WF6 (Pnma): calculated and measured properties

Density. Calculations give 5.23 g/cm³ with r2SCAN+rVV10. In the lab it is 4.56 g/cm³ (orthorhombic).

Volume. Calculations give 13.52 Å³/atom with r2SCAN+rVV10. In the lab it is 14.36 Å³/atom (diffraction).